Calculated properties

AgHgVO$_{4}$ (space group C2/c) / r²SCAN / formation enthalpy: -1.44 eV/atom
CsNbB$_{2}$O$_{6}$ (space group Pmn2$_{1}$) / r2SCAN+rVV10 / formation enthalpy: -2.75 eV/atom
ordered Cs$_{0.5}$Rb$_{0.5}$Br (space group R$\bar{3}$m) / r2SCAN+rVV10 / formation enthalpy: -2.00 eV/atom
alpha-Cr$_{2}$O$_{3}$ / r2SCAN+U+rVV10 / formation enthalpy: -2.39 eV/atom; vs experimental value: formation enthalpy = -1139.7 kJ/mol (298 K)
ThPtSn (space group F-43m) / r2SCAN+rVV10 / formation enthalpy: -1.16 eV/atom
Mn2NiBe (space group P4mm) / r2SCAN+rVV10 / formation enthalpy: -0.18 eV/atom
CrWSi$_{4}$N$_{8}$ (space group Pm) / r²SCAN / formation enthalpy: -1.04 eV/atom
LiSbO$_{3}$ (space group R$\bar{3}$) / r²SCAN / formation enthalpy: -1.82 eV/atom
ZnMn$_{2}$OF$_{4}$ (space group Imm2) / r2SCAN+U / formation enthalpy: -2.60 eV/atom
BaMnIn$_{2}$O$_{5}$ (space group I4/mcm) / r²SCAN / formation enthalpy: -1.90 eV/atom
tetragonal CsHF2 (space group I4/mcm) / PBE / formation enthalpy: -2.27 eV/atom; vs experimental value: formation enthalpy = -903.9 kJ/mol (298.15 K)
VF$_{3}$ (space group C2/c) / r²SCAN / formation enthalpy: -3.24 eV/atom; vs experimental value: VF3 (R-3c): formation enthalpy = -1263 kJ/mol, or -3.272 eV/atom (quoted experimental enthalpy)
KBF$_{4}$ (space group Cc) / PBE / formation enthalpy: -3.02 eV/atom; vs experimental value: KBF4 (Pnma): formation enthalpy = -1887 kJ/mol (single crystal, 298 K, reaction calorimetry)
NaFe$_{11}$O$_{17}$ (space group R3m) / r2SCAN+U / formation enthalpy: -1.68 eV/atom
CeAlGe (space group I4$_{1}$md) / r²SCAN / formation enthalpy: -0.74 eV/atom
Cs$_{2}$MnVO$_{4}$ (space group I$\bar{4}$) / r2SCAN+rVV10 / formation enthalpy: -2.22 eV/atom
La$_{2}$Cu$_{9}$Al$_{8}$ (space group R$\bar{3}$m) / r²SCAN / formation enthalpy: -0.36 eV/atom
ZnRhF$_{7}$ (space group Imma) / r²SCAN / formation enthalpy: -1.90 eV/atom
Zr$_{2}$NiS (space group P2$_{1}$/m) / r²SCAN / formation enthalpy: -1.05 eV/atom
LiNbN2 (space group P21/m) / r2SCANh / formation enthalpy: -1.12 eV/atom
BaRhSi (space group P4/nmm) / optB86b-vdW / formation enthalpy: -0.76 eV/atom
TaCo$_{5}$ (space group F$\bar{4}$3m) / r²SCAN / formation enthalpy: -0.02 eV/atom
LiCd2AlS4 (space group I-42m) / HSEsol / formation enthalpy: -1.09 eV/atom
Ca$_{8}$YFe (space group P$\bar{3}$m1) / r²SCAN / formation enthalpy: 0.01 eV/atom
Cd$_{2}$InTaO$_{6}$ (space group P2$_{1}$/c) / HSE06 / formation enthalpy: -1.89 eV/atom
LuFrSiS4 (space group P2_12_12_1, orthorhombic) / HSEsol / formation enthalpy: -1.56 eV/atom
K$_{2}$Cu$_{2}$GeS$_{4}$ (space group C222) / HSE06 / formation enthalpy: -0.75 eV/atom
Rb$_{2}$SnI$_{6}$ (space group Fm$\bar{3}$m) / PBE / formation enthalpy: -0.87 eV/atom
CrOs (space group P-3m1), no spin / PBE / formation enthalpy: 0.19 eV/atom
BaAgP (space group I4$_{1}$md) / PBEsol / formation enthalpy: -0.76 eV/atom
Sr3TeO6 (space group P21/c) / PBE / formation enthalpy: -2.31 eV/atom
CaCr3O4 (space group Pm-3n) / r2SCAN+U / formation enthalpy: -2.26 eV/atom